According to r²SCAN, BDyS3 (P6_3/m, hexagonal) has a volume of 22.5 Å³ per atom.

According to HSEsol, BrCl2Sc2 (C2/m, monoclinic) has a formation energy of -1.83 eV per atom.

According to r2SCAN+U, F7KMo2 (C2, monoclinic) has a calculated band gap of 4.42 eV.

According to r²SCAN, Mg2P (P-3m1, trigonal) has a volume of 23.1 Å³ per atom.

At the r2SCAN fit to orders, mean field level, As3BiMn2Sr2 (Imm2, orthorhombic) (transition: Néel) shows a mean-field Néel temperature by the fit to orders of 1267 K.

At the r²SCAN level, Ba2FeTiO6 (R3m) shows a largest atomic moment of 3.77 μB, a magnetisation of 0.00 T and a lead of parallel spins over the best other order of -46 meV per magnetic atom.

According to r2SCAN+rVV10, Pb2PdF6 (Cmce) has a shear modulus of 19 GPa and a Young's modulus of 52 GPa.

As measured, La2LiO6Sb (P21/c) has a volume of 12.81 Å³/atom (diffraction). According to HSE, double perovskite La2LiO6Sb has a volume of 12.9 Å³ per atom.

At the r2SCAN+U level, Fe8Ge3O16 (Cm, monoclinic) shows a density of 5.24 g/cm³ and an energy above competing phases of 37 meV/atom.

According to r²SCAN, GdLa2Ni6 (P-3m1, trigonal) has a bulk modulus of 115 GPa.

According to r²SCAN, CuNa4O4 (I4/m, tetragonal) has a volume of 13.2 Å³ per atom.

According to r²SCAN, Cu2IO6 (C2/m, monoclinic) has a density of 5.32 g/cm³, an energy above competing phases of 108 meV/atom, a cohesive energy of 3.25 eV/atom and a states at Fermi level of 0.34 per eV per atom.

At the r2SCAN+rVV10 level, BiMg6Sb3 (P3m1, trigonal) shows a volume of 26.3 Å³ per atom.

At the r2SCAN+U level, KMn2O4 (Pm) (remark: the magnetic order is undecided) shows a largest atomic moment of 3.37 μB, a magnetisation of 0.86 T and a lead of parallel spins over the best other order of 0.0 meV per magnetic atom.

At the r²SCAN level, CsMn2Sb4Sr (P4mm, tetragonal) shows a lead of the best altermagnetic order over the best other of 0.0 meV per magnetic atom, a mean altermagnetic splitting of 0.073 eV, a largest altermagnetic splitting of 0.40 eV and a spin polarisation of a current along its best direction of 4 %.

According to r2SCAN+U, MnCrO4 (Imma) has a density of 4.22 g/cm³, an energy above competing phases of 170 meV/atom and a states at Fermi level of 0.16 per eV per atom.